At the DFT-r2SCAN level, orthorhombic Pd3Cu5 in Cmmm, No. 65 (under uniaxial strain of +0.8% in the [001] direction) shows an atomic volume of 13 Å³/atom.

According to PET-MAD-S 1.6 (machine-learned potential), rhombohedral CaHfO3 in R-3, No. 148 has an atomic volume of 13 Å³/atom.

Experimentally, RbCO3 (P21/c) has a volume of 15.37 Å³/atom (diffraction). At the DFT-r2SCAN level, rhombohedral RbCO3 in R-3c, No. 167 shows an atomic volume of 20 Å³/atom.

At the LDA+SOC level, 1T-HfSe2 in P-3m1, No. 164 (pressurized to 1.5 GPa) shows an atomic volume of 22 Å³/atom.

At the DFT-PBEsol level, NiIr7 in Fm-3m shows an atomic volume of 14 Å³/atom.

Experimentally, unstrained BaNiO3 (P63/mmc) has a volume of 13.20 Å³/atom (diffraction). At the r2SCAN+rVV10 level, hexagonal perovskite BaNiO3 (-0.75% isotropic strain within the (10-10) plane) shows an atomic volume of 13 Å³/atom.

According to DFT-r2SCAN, Sc4SiSe3 in I4/mmm (+1% uniaxial strain along [100]) has an atomic volume of 21 Å³/atom.

According to MACE-MPA-0 (machine-learned potential), tetragonal SrMg2Y in P4/mmm, No. 123 has an atomic volume of 31 Å³/atom.

According to GAM, hexagonal SrNi2Ge in P63/mmc, No. 194 has an atomic volume of 20 Å³/atom.

When SbF3 (Ama2) at ambient pressure is measured, the volume is 16.76 Å³/atom (diffraction). According to r2SCAN+D3(BJ), SbF3 in Ama2 (at 1 GPa) has an atomic volume of 15 Å³/atom.

According to rev-vdW-DF2, trigonal BeHg2Te3 in P3m1, No. 156 has an atomic volume of 31 Å³/atom.

At the SG4 level, hexagonal Pd2Ge in P-62m, No. 189 shows an atomic volume of 15 Å³/atom.

At the DFT-r2SCAN level, monoclinic Sr2SeS2 in C2/m, No. 12 shows an atomic volume of 27 Å³/atom.

At the DFT-PBEsol level, monoclinic Cd6Se4TeS in Cm, No. 8 shows an atomic volume of 29 Å³/atom.

According to MACE-MPA-0 (machine-learned potential), orthorhombic La4IrIn3 in Pmm2, No. 25 (remark: doubtful: it relaxed to a cell whose proportions differ from the given one's by over 8%) has an atomic volume of 30 Å³/atom.

At the SG4 level, orthorhombic PbSn3TeSe3 in Amm2, No. 38 shows an atomic volume of 28 Å³/atom.